Calculations on Fr3CrF6 (Fm-3m) with r2SCAN+U yield a Cr local moment of 2.42 μ_B. Calculations on V3PtC (Pm-3m) with r²SCAN yield a C_abs/V of a small sphere in water (400–700 nm) of 11 μm²/μm³ and a C_abs/V of a small sphere in water (700–1350 nm) of 3.6 μm²/μm³. With r²SCAN, we obtain for EuZnOSe (P63mc) a magnetization M of 1.75 Bohr magnetons per atom. With r²SCAN, we obtain for K3SiH7 (C2/m) a mean atomic volume of 14.7 Å³/atom. Calculations on Rb2In2Sb2O (C2/m) with r2SCAN+rVV10 yield a NN In–O separation of 2.09 Å, a NN In–Sb separation of 2.86 Å and a NN Rb–O separation of 3.10 Å. With r²SCAN, we obtain for Zr6IrGe2 (P-62m) a D(E_F) of 1.11 per eV per atom. Calculations on Y3Rh5B2 (P4/mbm) with r²SCAN yield a N_4d(E_F) of Y in states/(eV·Y atom) of 0.32, a N_4d(E_F) of Rh in states/(eV·Rh atom) of 0.28 and a N_2p(E_F) of B in states/(eV·B atom) of 0.24. Calculations on Co5PdPt6 (Cmmm) with r²SCAN yield a Co–Co nearest-neighbor distance of 2.60 Å, a NN Co–Pt separation of 2.62 Å and a NN Pd–Pt separation of 2.72 Å. Calculations on CsLiUBr6 (P-31c) with r2SCAN+U yield an electron band mass of 27.00 m_0. Calculations on UB4 (P4/mbm) with r²SCAN yield a G of 189 GPa, a modulus of elasticity of 423 GPa, a ν of 0.12, a mass per unit volume of 9.25 g/cc, a bulk modulus of 184 GPa and a universal anisotropy index (5G_V/G_R + K_V/K_R − 6) of 0.08. In experiments on it, the shear modulus is 191.6 GPa (polycrystal, resonant ultrasound), the Young's modulus is 440 GPa (ThB4 type), the Poisson's ratio is 0.15 (polycrystal, resonant ultrasound spectroscopy), the density is 9.38 g/cm³ (ThB4 type, theoretical (X-ray) density) and the bulk modulus is 194.2 GPa (polycrystal, resonant ultrasound). With r2SCAN+rVV10 shifted to the HSE06 gap, we obtain for K2Li2NpTe4 (C2/m) a refractive index in the long-wavelength limit of 2.52, a high-frequency dielectric constant of 6.35, a refractive index n (λ = 589 nm) of 2.56, a zero-frequency electronic birefringence Δn(0) of 0.135, a birefringence at 589 nm of 0.410 and a direct absorption edge (α = 1 μm⁻¹) of 1.61 eV. With r2SCAN+U, we obtain for Sr2Ni(PO4)2 (P21/c) an average atomic basin volume of strontium from Bader analysis of 17.1 Å³, an average atomic basin volume of nickel from Bader analysis of 9.4 Å³, an average atomic basin volume of phosphorus from Bader analysis of 2.8 Å³ and an average atomic basin volume of oxygen from Bader analysis of 15.5 Å³.